With HSE06, we obtain for KGa3Al2SnP6 (P3m1) a lattice thermal conductivity in its best direction at 300 K by the Boltzmann equation in HSE06 of 17.89 W/(m K). With r2SCAN+rVV10, we obtain for silver thiophosphate (Ag3PS4) (Cm) a computed band gap of 1.47 eV. In the lab, Ag3PS4 (Pmn21) shows an optical gap of 2.43 eV (at room temperature, by diffuse reflectance). With r2SCAN+U, we obtain for LiPtCrO4 (P4122) a magnetic moment of 0.00 μB per atom. Calculations on Ag2ZnGeTe4 (P3m1) with HSE06+D3 yield a density of 6.93 g/cm³ and an energy above competing phases of 132 meV/atom. With r2SCAN, we obtain for VCoAlB6 (Pbam) a bulk modulus of 188 GPa. Calculations on Ag2MnO3 (C2/m) with r2SCAN yield a density of 7.07 g/cm³, an energy above competing phases of 41 meV/atom and a cohesive energy of 3.98 eV/atom. Calculations on ScTaIr2BiSb (I-4) with r2SCAN yield a shear modulus of 67 GPa and a Young's modulus of 176 GPa. With r2SCAN+U, we obtain for KFePtO4 (Pnma) a computed band gap of 1.43 eV. With r2SCAN+rVV10, we obtain for CoTaO4 (P2_1/c) a shear modulus of 120 GPa and a Young's modulus of 308 GPa. With AMSET without the carriers' screening of phonons (r2SCAN's bands fitted to HSE06's, with spin-orbit coupling), we obtain for LiInSb4 (F222) (temperature: 600, bands: hse06, carriers: electrons, doping: 19) a rate at which polar phonons scatter electrons in the pure crystal at 600 K of 23.1 per ps and a Seebeck coefficient with 10¹⁹ electrons per cm³ at 600 K by AMSET of -330 μV/K. With PBEsol, we obtain for V2Be5B4 (Fmmm) a magnetic moment of 0.00 μB per atom. With r2SCAN, we obtain for Cs2TlGe3F9 (P1) a magnetic moment of 0.00 μB per atom. Calculations on ZrAuIn (F-43m) (temperature: 300) with r2SCAN yield a lattice thermal conductivity along c at 300 K by the Boltzmann equation in r2SCAN of 12.73 W/(m K). With r2SCAN+rVV10 with the gap of HSE06, with independent particles, we obtain for Sb3AsO6 (P-1) a film's extinction coefficient k at 193 nm of 1.28 and a film's refractive index n at 193 nm of 2.24. With r2SCAN+D4, we obtain for (CO2)(BF3)(CF4)(ClO2F)2 (C2) a volume of 15.2 Å³ per atom. With r2SCAN, from the Fermi surface, we obtain for Ti5Pb3 (Cmcm) a mean plasma frequency of 1.71 eV. Calculations on Gd2AlSbO7 (Imma) with HSE06 yield a computed band gap of 4.34 eV. Calculations on Ca4FeO5 (C2/m) with r2SCAN+U yield a density of 3.79 g/cm³ and an energy above competing phases of 38 meV/atom. With r2SCAN, we obtain for GaAlS3 (Cc) a density of 2.92 g/cm³, an energy above competing phases of 10 meV/atom and a cohesive energy of 4.08 eV/atom. Calculations on Y9CdTaMo5O32 (P2) with PBEsol yield a density of 5.83 g/cm³ and an energy above competing phases of 19 meV/atom. Calculations on trilayer nickelate La438 with Boltzmann equation in r2SCAN+U (remark: without scattering by spins) yield a ratio of the best direction's lattice thermal conductivity to the worst's at 300 K by the Boltzmann equation in r2SCAN+U of 1.87, a lattice thermal conductivity in its worst direction at 300 K by the Boltzmann equation in r2SCAN+U of 3.25 W/(m K) and a mean lattice thermal conductivity in r2SCAN+U at 300 K of 5.14 W/(m K). With r2SCAN, we obtain for the (001) face of double perovskite Sr2InSbO6 a surface energy of 1.31 J/m². Calculations on CrSi2O5 (Pnma) (temperature: 300) with r2SCAN yield a share of the heat-carrying phonons' scattering that is by four-phonon collisions at 300 K by the Boltzmann equation in r2SCAN of 26.8 % and a free path beyond which half of the heat is carried at 300 K by the Boltzmann equation in r2SCAN of 7.8 nm. With HSE06, with r2SCAN's spin-orbit correction, we obtain for Bi12GeO20 (I-4) (wavelength: 248, thickness: 2000, diameter: 50, bias: 3, gap: HSE06, bands: semilocal, permittivity: 40) (remark: with an input set by hand) a computed band gap in the photodiode of 3.29 eV. Calculations on the (112) surface of ErZr2TaRu4 (P4/mmm) with r2SCAN yield a work function of 4.09 eV. Calculations on Ag3TaTe4 (P-43m) (temperature: 600, bands: hse06, carriers: holes, doping: 19) with strained cells' stresses (r2SCAN+rVV10) yield a longitudinal modulus, as AMSET was given it of 36 GPa. With r2SCAN, we obtain for Ga4Hf5O16 (C2/m) a formation energy of -3.06 eV per atom. With HSE06, we obtain for SbSiTe3 (R-3) a formation energy of -0.15 eV per atom. Calculations on Sc3O4F (Cmcm) with r2SCAN yield an electronic permittivity of 3.55, a lowest optical vibration at Γ of 107 cm⁻¹ and a highest vibration at Γ, with the longitudinal shift of 813 cm⁻¹. With Boltzmann equation in r2SCAN, we obtain for Cs2PbGe (P-42c) (temperature: 300) a mean lattice thermal conductivity in r2SCAN at 300 K of 0.19 W/(m K), a lattice thermal conductivity in its worst direction at 300 K by the Boltzmann equation in r2SCAN of 0.19 W/(m K), a ratio of the best direction's lattice thermal conductivity to the worst's at 300 K by the Boltzmann equation in r2SCAN of 1.12, a mean width of the phonons, as a share of their frequency, at 300 K by the Boltzmann equation in r2SCAN of 6.10 % and a share of the lattice thermal conductivity that is tunnelling between modes at 300 K by the Boltzmann equation in r2SCAN of 49.00 %. Calculations on ScZrP2 (P4/mmm) (spin-orbit: if heavy) with r2SCAN with the coupling to phonons yield a Sommerfeld coefficient γ in r2SCAN, with any correction for spin-orbit coupling of 4.25 mJ/(mol K²). With r2SCAN+rVV10, we obtain for Rh3AgIn4 (Im-3m) a shear modulus of 29.3 GPa and a Young's modulus of 82.6 GPa.